First-principles data

| crystal | symmetry | case | functional | remark | result | lab value |
|---|---|---|---|---|---|---|
| ordered In₀.₇₅Ga₀.₂₅N | I4̄2m, No. 121 | +1% biaxial strain in the (001) plane | GGA-PBEsol | - | energy difference ΔE with respect to the unstrained lattice 1.329 meV/atom; mean in-plane stress σ_∥ (positive = tensile) 1.489 GPa | - |
| AgAuO₄Sr₂ | C2/m, No. 12 | - | GGA-PBEsol | - | formation enthalpy -1.54 eV per atom | - |
| CdI2-type Se₂Sn | - | +2% uniaxial strain along [0001] | r2SCAN+D3(BJ) | - | lowest zone-center optical phonon frequency (negative if imaginary) 120.2 cm⁻¹; isotropic average of the lattice thermal conductivity tensor at 300 K 6.936 W m-1 K-1; κ_L (⊥ c, 300 K) 9.844 W m-1 K-1; lattice thermal conductivity parallel to c (300 K) 1.121 W m-1 K-1; isotopically pure lattice thermal conductivity κ_pure at 300 K, averaged over x, y and z 7.063 W m-1 K-1 | unstrained Se2Sn (P-3m1): thermal conductivity = 0.9 W/(m K) (single crystal, along c, 300 K, laser flash), thermal conductivity = 6.9 W/(m K) (single crystal, in the basal plane, 300 K, laser flash) |
| Al₂BGaP₄ | Pmm2, No. 25 | - | r²SCAN | - | average volume per atom 18.1 Å3/atom | - |
| OSSe₂Si₂ | C2, No. 5 | - | GGA-PBEsol | - | average volume per atom 21.9 Å3/atom | - |
| MoNTa | P4/nmm, No. 129 | - | r²SCAN | - | DOS near E_F (about ±0.2 eV) 0.253 states/eV per atom | - |
| AgTiZr | I4mm, No. 107 | -2% uniaxial strain along [100] | r²SCAN | - | lowest zone-center optical phonon frequency (negative if imaginary) 121.1 cm⁻¹ | - |
| AsBaHHg | P4/nmm, No. 129 | -0.5% biaxial strain in the (001) plane | r²SCAN | - | average volume per atom 23.1 Å3/atom | - |
| MnNi3S4 | P-43m | -2.25% biaxial strain in the (110) plane | PET-OMat-S (machine-learned potential) | - | average volume per atom 16.8 Å3/atom | - |
| H₆OsTh | R3̄m, No. 166 | - | PBEsol0 | - | compression modulus 117 GPa | - |
| Ga₂LaY | P4/mmm, No. 123 | - | PET-OMat-S (machine-learned potential) | - | compression modulus 58 GPa | - |
| BaN₂Zr | P4/nmm, No. 129 | at 4 GPa | GGA-PBEsol | - | average volume per atom 17.2 Å3/atom | - |
| CuGaHg₂Se₄ | I4̄, No. 82 | +2.25% shear strain between [110] and [001] | GAM | - | energy difference ΔE with respect to the unstrained lattice 1.095 meV/atom; shear stress 0.557 GPa | - |
| ordered Hg₀.₃₇₅Zn₀.₆₂₅S | P3m1, No. 156 | - | r2SCANh | - | calculated E_g 1.31 eV | - |
| Al₃Ge₂Mg₃Pt | P6̄2m, No. 189 | - | r2SCAN+rVV10 | - | average volume per atom 17.4 Å3/atom | - |
| B19 AuCd | Pmma, No. 51 | - | HSE | doubtful: it includes the strain energy of another functional's geometry | formation enthalpy -0.21 eV per atom | AuCd (phase not stated): formation enthalpy = -9.28 kcal/mol (298.15 K) |